Simulation summary

PdAlO2 (R-3m) was studied in DFT-HSE06, where its volume equals 10 Å³ per atom.

Within GFN1-xTB (tight binding), CGeSi4 (Imm2) is found to have a volume of 18 Å³ per atom.

CaZrHf2O7 (C2) (+1% biaxial strain in the (001) plane) was studied in PET-MAD-S 1.6 (machine-learned potential), where its volume equals 15 Å³ per atom.

Within PET-MAD-S 1.6 (machine-learned potential), TiSn3S8 (R-3m) is found to have a volume of 23 Å³ per atom.

Within DFT-PBEsol, InGaAlN3 (P3m1) is found to have a volume of 12 Å³ per atom.

Within r2SCAN+rVV10, Ba2Zn4AlGaGe2 (Amm2) is found to have a volume of 21 Å³ per atom.

SnO (Pmn21) (-1% biaxial strain in the (001) plane) was studied in r2SCAN+rVV10, where its volume equals 19 Å³ per atom. When unstrained SnO (P4/nmm) is measured, the volume is 17.48 Å³/atom (diffraction).

Within PET-MAD-S 1.6 (machine-learned potential), Ta3Mo3Al2C4 (P3m1) is found to have a volume of 13 Å³ per atom.

Within DFT-HSE06, Ra2ZnSeO6 (Fm-3m) is found to have a volume of 13 Å³ per atom.

Within DFT (LDA), InGa2AlAs4 (Amm2) is found to have a volume of 24 Å³ per atom.

InO (I4/mmm) was studied in DFT-PBEsol, where its volume equals 18 Å³ per atom.

Mg2AuRh (P4/mmm) was studied in DFT (LDA), where its volume equals 15 Å³ per atom.